Computed values

Li2Sc3P3S [R3m] by the RPA on formation and cohesion (on r2SCAN's orbitals) -> formation energy from exact exchange plus RPA correlation (EXX+RPA) -1.51 eV per atom, RPA cohesive energy 4.56 eV per atom
B₂Be₂O₅ [#5] by the RPA on formation and cohesion (on r2SCAN's orbitals) -> formation energy from exact exchange plus RPA correlation (EXX+RPA) -2.75 eV per atom, RPA cohesive energy 6.06 eV per atom
Ir₂Ti₃W₅ [#123] by the RPA on formation and cohesion (on r2SCAN's orbitals) (remark: from hcp Ti) -> formation energy from exact exchange plus RPA correlation (EXX+RPA) -0.37 eV per atom
alpha-B₂O₃ by the RPA on formation and cohesion (on r2SCAN's orbitals) -> formation energy from exact exchange plus RPA correlation (EXX+RPA) -2.58 eV per atom, RPA cohesive energy 6.29 eV per atom [lab value: formation enthalpy = -1273.5 kJ/mol (hexagonal, 298 K), cohesive energy = 6.4718 eV per atom (hexagonal, 0 K)]
orthorhombic MgSiN2 [Pna21] by the RPA on formation and cohesion (on r2SCAN's orbitals) -> formation energy from exact exchange plus RPA correlation (EXX+RPA) -1.32 eV per atom, RPA cohesive energy 5.17 eV per atom
CuN₂P [#122] by the RPA on formation and cohesion (on r2SCAN's orbitals) -> formation energy from exact exchange plus RPA correlation (EXX+RPA) -0.21 eV per atom, RPA cohesive energy 4.24 eV per atom
HfLa₃O₁₂SrY₃ [#1] by the RPA on formation and cohesion (on r2SCAN's orbitals) -> formation energy from exact exchange plus RPA correlation (EXX+RPA) -3.72 eV per atom
berlinite (AlO₄P) by the RPA on formation and cohesion (on r2SCAN's orbitals) -> formation energy from exact exchange plus RPA correlation (EXX+RPA) -2.87 eV per atom, RPA cohesive energy 5.60 eV per atom [lab value: formation enthalpy = -1734 kJ/mol, or -2.995 eV/atom (298.15 K, HF solution calorimetry of Juza et al.)]